| crystal | space group | case | measured | method | result |
|---|---|---|---|---|---|
| chalcopyrite SnMgAs2 | - | - | - | HSE06 | theoretical minimum vertical gap between the valence and conduction bands 1.30 eV; theoretical band gap with SOC 1.22 eV |
| BaSrYSbO6 | F-43m | - | - | HSE06 | theoretical minimum vertical gap between the valence and conduction bands 5.61 eV |
| Mg3BiSb (magnesium bismuth antimonide) | P3m1 | - | - | HSE06 | theoretical minimum vertical gap between the valence and conduction bands 0.99 eV; theoretical band gap with SOC 0.00 eV |
| CN | P63/mmc | - | - | HSE06 | theoretical minimum vertical gap between the valence and conduction bands 3.03 eV |
| RbYTe2 (rubidium yttrium telluride) | P63/mmc | - | - | HSE06 | theoretical minimum vertical gap between the valence and conduction bands 2.91 eV |
| Bi2Ge3Se6 | R-3m | - | - | HSE06 | theoretical minimum vertical gap between the valence and conduction bands 0.54 eV; theoretical band gap with SOC 0.15 eV |
| ordered Hf0.5Ti0.5O2 | P-421m | - | - | r2SCAN | theoretical minimum vertical gap between the valence and conduction bands 2.87 eV |
| CaMgZnAs2 (calcium magnesium zinc arsenide) | P21/m | spin-paired calculation | - | r2SCAN | theoretical minimum vertical gap between the valence and conduction bands 1.04 eV |
| 2H-PbI2 | - | - | band gap 2.34 eV (298 K), band gap 2.32 eV (298 K, direct) | HSE06 | theoretical minimum vertical gap between the valence and conduction bands 2.93 eV; theoretical band gap with SOC 2.04 eV |
| K2MnS2 (potassium manganese sulfide) | Ibam | - | - | HSE06 | theoretical minimum vertical gap between the valence and conduction bands 3.69 eV |
| AgTaF6 | R-3 | - | - | HSE06 | theoretical minimum vertical gap between the valence and conduction bands 5.46 eV |
| CaV2O6 (calcium vanadium oxide) | C2/m | - | - | r2SCAN | theoretical minimum vertical gap between the valence and conduction bands 3.06 eV |
| CuMg2IrO6 (copper magnesium iridium oxide) | P21/c | - | - | r2SCAN+U | theoretical minimum vertical gap between the valence and conduction bands 0.19 eV |
| KNa3WO5 (potassium sodium tungsten oxide) | C2/m | - | - | HSE06 | theoretical minimum vertical gap between the valence and conduction bands 5.38 eV |
| MgHg2Cd2Te5 | I-4m2 | - | - | HSE06 | theoretical minimum vertical gap between the valence and conduction bands 1.05 eV |
| chalcopyrite AlCuS2 | I-42d | - | band gap 3.46 eV (chalcopyrite) | HSE06 | theoretical minimum vertical gap between the valence and conduction bands 3.14 eV |
| BaInAlTe4 (barium indium aluminum telluride) | P4/nbm | - | - | HSE06 | theoretical minimum vertical gap between the valence and conduction bands 1.84 eV; theoretical band gap with SOC 1.36 eV |
| Ba4OF6 | P42/nmc | - | - | HSE06 | theoretical minimum vertical gap between the valence and conduction bands 5.03 eV |
| rhombohedral As2Te3 | - | - | As2Te3 (C2/m): band gap 1.0 eV (298 K); As2Te3 (monoclinic, C2/m): band gap 1.0 eV (0 K) | HSE06 | theoretical minimum vertical gap between the valence and conduction bands 0.57 eV; theoretical band gap with SOC 0.41 eV |
| AcOF | F-43m | - | - | HSE06 | theoretical minimum vertical gap between the valence and conduction bands 6.52 eV |
| Mg3ZnTe4 | P-43m | - | - | HSE06 | theoretical minimum vertical gap between the valence and conduction bands 2.82 eV |
| LuInF6 (lutetium indium fluoride) | Fm-3m | - | - | r2SCAN0 | theoretical minimum vertical gap between the valence and conduction bands 9.58 eV; theoretical band gap with SOC 9.06 eV; density 4.58 g/cm3; formation energy with respect to competing phases 37 meV per atom |
| cubic WMgPb2O6 | - | - | - | HSE06 | theoretical minimum vertical gap between the valence and conduction bands 3.83 eV; theoretical band gap with SOC 3.42 eV |
| NaPtAlO4 (sodium platinum aluminum oxide) | Imma | - | - | HSE06 | theoretical minimum vertical gap between the valence and conduction bands 3.73 eV |
| chalcopyrite MgSiAs2 | I-42d | - | band gap 1.83 eV | HSE06 | theoretical minimum vertical gap between the valence and conduction bands 1.81 eV |
| CaGe(BO3)2 | R-3 | - | - | HSE06 | theoretical minimum vertical gap between the valence and conduction bands 6.90 eV |
| CaB2C2 | I4/mcm | - | - | HSE06 | theoretical minimum vertical gap between the valence and conduction bands 1.69 eV |
| ordered Hg0.4Cd0.4Zn0.2Se | I-4m2 | - | - | HSE06 | theoretical minimum vertical gap between the valence and conduction bands 0.78 eV |
| O-form P2O5 | - | - | - | HSE06 | theoretical minimum vertical gap between the valence and conduction bands 7.63 eV |
| AgMg2AlSe4 (silver magnesium aluminum selenide) | I-42m | - | - | HSE06 | theoretical minimum vertical gap between the valence and conduction bands 2.91 eV; theoretical band gap with SOC 2.84 eV |
| Ga2CaSe2S2 | R-3m | - | - | r2SCAN+rVV10 | theoretical minimum vertical gap between the valence and conduction bands 1.25 eV |
| BaMn2O3 (barium manganese oxide) | Immm | - | - | r2SCAN | theoretical minimum vertical gap between the valence and conduction bands 1.62 eV |